DFT results

Formula  Space group  Case  Method  Remark  Theoretical energy band gap [eV]  experimental value
B2 thallous bromide  -  -  PW91  -  1.9  band gap 2.68 eV (CsCl type, indirect)
BaCd2S3 (barium cadmium sulfide)  Cmmm  at 4 GPa  RPBE  -  0.0  -
Fe3TlSe3 (iron thallium selenide)  P6_3/m  ferromagnetic (0001) sheets with alternating magnetization  optB86b-vdW  -  0.0  -
Pb2SSe  P3m1  -  GLLB-SC  -  2.1  PbS0.5Se0.5 (alloy, Fm-3m): band gap 0.33 eV (300 K)
Ga3Se2S  -  2D form, in-plane εxx = εyy = +3%  HSE06@PBE  -  2.1  -
B-type scandium(III) oxide  -  uniaxially strained by +4.5% along [001], zero transverse strain  PBE  -  3.5  unstrained Sc2O3 (Ia-3): band gap 5.7 eV
Fe-Co-Ni compound Fe2CoNi  Cm  -  PBE  -  0.0  -
ordered AlSe0.5S0.5  R3m  at 4.5 GPa  PBE+D3(BJ)  -  0.8  -
Rh6PbGe  P-6m2  +2.4% biaxial strain in the (0001) plane, other dimensions held  PBE  -  0.0  -
Li2NbBiO6  R-3  +2.25% biaxial strain in the (0001) plane, other dimensions held  PBEsol  -  1.1  -
ordered Sn0.5Si0.5O2  C2  -  PBEsol  -  3.0  -
ScBN2  R3m  -  PW91  -  2.5  -
SbFeO3  P4mm  -  PBEsol  not the ground state; doubtful  0.2  -
ordered Hf0.5Ti0.5S3  -  2D form  HSE06  -  1.5  -
Pt5TlSi  P4/mmm  +0.75% biaxial strain in the (001) plane  PBEsol  -  0.0  -
Janus SnSSe  P3m1  +1% biaxial strain in the (0001) plane, other dimensions held  LDA (VWN)  -  0.6  SnSSe (alloy, P-3m1): band gap 1.59 eV (nanostructure, diffuse reflectance)
SnSi3O8  R3m  -  HSE06@PBE  -  5.2  -
LaHfNO2  Pmma  -  r2SCAN  -  1.7  LaHfNO2 (Pnma): band gap 3.35 eV
CrFeO3 (chromium iron oxide)  R32  -  PBE  -  0.4  CrFeO3 (alloy, R-3c): band gap 1.67 eV (diffuse reflectance at room temperature)
W6AlSiC4  P-6m2  +1% uniaxial strain along [1-100]  PBE  -  0.0  -
W4GaS8 (tungsten gallium sulfide)  F-43m  under biaxial strain of +1.5% in the (001) plane, other dimensions fixed  GFN1-xTB (tight binding)  -  0.0  -
PbMgSeTe  P3m1  at 3 GPa  WC  -  0.7  -
Mn-Fe-Pt-Ni compound Mn2FePtNi4  Pmm2  +1.5% (010) biaxial strain  PBEsol  -  0.0  -
MgGeO2  Cmc21  -0.75% uniaxial strain along [010]  LDA  -  1.6  -